Computed values

- TiWGe (space group I4mm): optB88-vdW softest optical mode frequency at q = 0 (negative if unstable) 163.2 cm-1
- GaAl3SbAs3 (space group R3m), -3.6% uniaxial strain along [1-100]: DFT-PBEsol mean atomic volume 24 A^3/atom
- Sb2Se2Te (space group R3m), -3% uniaxial strain along [0001]: PET-OMat-S+D3(BJ) (machine-learned potential) softest optical mode frequency at q = 0 (negative if unstable) 52.75 cm-1
- B8 BaO, +1% biaxial strain in the (10-10) plane: AM05 energy relative to the unstrained structure 1.786 meV/atom, direction-averaged in-plane stress σip (positive for tension) 1.379 GPa
- Ag2Pd2Ni (space group P2/m): AM05+SOC density of states within about 0.4 eV of the Fermi energy 0.964 states/eV per atom, max. atomic spin moment ms 0.609 μB, magnitude of the largest atomic orbital magnetic moment 0.092 μB
- SnPtS2Te2 (space group P2/m), -2.4% uniaxial strain along [100]: DFT (LDA) (remark: doubtful: it relaxed to a cell whose proportions differ from the given one's by over 8%) density of states within about 0.2 eV of the Fermi energy 0.330 states/eV per atom, energy relative to the unstrained structure 0.982 meV/atom, uniaxial tensile stress (negative in compression) -0.462 GPa
- MgSc2SiO6 (space group R3): G0W0+BSE EB of the lowest-lying direct exciton 0.879 eV, excitation energy of the lowest-lying bright excitonic state 7.076 eV, 589 nm refractive index with excitonic contributions included 1.939
- HfZr4Cu (space group P4/mmm), on the lattice of HfZr4Ag: DFT-PBEsol density of states within about 0.2 eV of the Fermi energy 1.141 states/eV per atom
- Cd2Hg2SeTe3 (space group R3m): DFT (LDA) mean atomic volume 32 A^3/atom
- LiNbO3-type MgTiO3 (space group R3c), -0.5% uniaxial strain along [0001]: DFT-PBEsol mean atomic volume 10 A^3/atom [measured: unstrained MgTiO3 (R-3): volume 10.25 Å³/atom (diffraction)]
- Lu3Sb2S (space group P-3m1): DFT-PBEsol ρλ perpendicular to the c-axis 21.26 10⁻¹⁶ Ω m², ρλ along the c-axis 46.35 10⁻¹⁶ Ω m², Poisson's ratio (Voigt–Reuss–Hill average) 0.248, isotropic aggregate VP 3.886 km/s, speed of sound (shear waves, polycrystal) 2.250 km/s, Debye temperature derived from elastic moduli 257.5 K
- Ti2HgCl4 (space group C2/m), at 0.5 GPa: r²SCAN+D3(BJ) mean atomic volume 24 A^3/atom
- Sc4MgZn3Sn4 (space group Imm2): DFT-r2SCAN density of states within about 0.4 eV of the Fermi energy 0.416 states/eV per atom
- MgTiRhTl (space group F-43m): DFT-PBEsol softest optical mode frequency at q = 0 (negative if unstable) 144.1 cm-1, optical anisotropy Δn (ne − no) 0.000
- AgCdInSe3 (space group Cm): DFT-r2SCAN softest optical mode frequency at q = 0 (negative if unstable) 26.09 cm-1
- Mg3BeN2O (space group P4/mmm): TASK effective mass of electrons 0.34 m_e
- MoPt2-type VPt2, -2.25% biaxial strain in the (010) plane, other dimensions held: MEAM (force field) softest optical mode frequency at q = 0 (negative if unstable) 112.3 cm-1
- NbMoRhAl (space group P4mm): DFT (LDA) density of states within about 0.2 eV of the Fermi energy 0.851 states/eV per atom, mean Fermi speed 2.906 10⁵ m/s
- TaGa2Al3 (space group P-4m2): HISS mean atomic volume 17 A^3/atom
- HfZrTaNbGe2 (space group C2/c): mBEEF density of states within about 0.4 eV of the Fermi energy 0.475 states/eV per atom, energy of mixing ΔE_mix (reference states: Zr2TaNbGe2 and Hf2TaNbGe2, both in space group Immm) 1.389 meV/atom
- Rb2NaCaF6 (space group Fm-3m), at 6 GPa: DFT (LDA) (remark: doubtful: a missing or small moment may come from starting with too little spin, or none) density of states within about 0.2 eV of the Fermi energy 1.805 states/eV per atom
- ordered Ba0.5Ca0.5Se (space group R-3m), on the lattice of BaCaTe2: r²SCANh computed minimum direct band gap 3.274 eV
- Hg2PCl2 (space group C2/m): DFT-r2SCAN computed electronic band gap 1.9 eV
- Cd3Au3Ag2 (space group C2/m): WC density of states within about 0.4 eV of the Fermi energy 0.283 states/eV per atom
- WRu3In2 (space group P4/mmm): PET-OMat-S (machine-learned potential) VRH shear modulus G 73.16 GPa, E_VRH 193.8 GPa, single-crystal elastic constant C11 257.8 GPa, single-crystal elastic constant C12 171.0 GPa, single-crystal elastic constant C13 142.1 GPa, single-crystal elastic constant C33 238.9 GPa
- Mg5AsP7 (space group Cm): DFT (LDA) (remark: doubtful: it includes the strain energy of another functional's geometry) E_f -0.4 eV/atom
- Ta2WB6 (space group R-3m): DFT-HSE06 mean atomic volume 9 A^3/atom
- La2AsTe (space group P4/mmm): DFT (LDA) E_f -1.6 eV/atom
- ordered PbSe0.5S1.5 (space group Pm): PET-OMat-S (machine-learned potential) (remark: doubtful: the cell and its end members may not have kept one structure) energy of mixing ΔE_mix (reference states: PbSe2 and PbS2, both in space group Pnnm) 5.869 meV/atom
- ZrPd3Au2 (space group Cmmm), +1% biaxial strain in the (001) plane: MACE-MPA-0 (machine-learned potential) (remark: without LO-TO splitting) ω_max(Γ) 176 cm-1
- LiAlH2 (space group Cmcm): DFT-r2SCAN mean atomic volume 13 A^3/atom
- Ba3Rh6ZnCd2 (space group C2/m): DFT-r2SCAN mean atomic volume 25 A^3/atom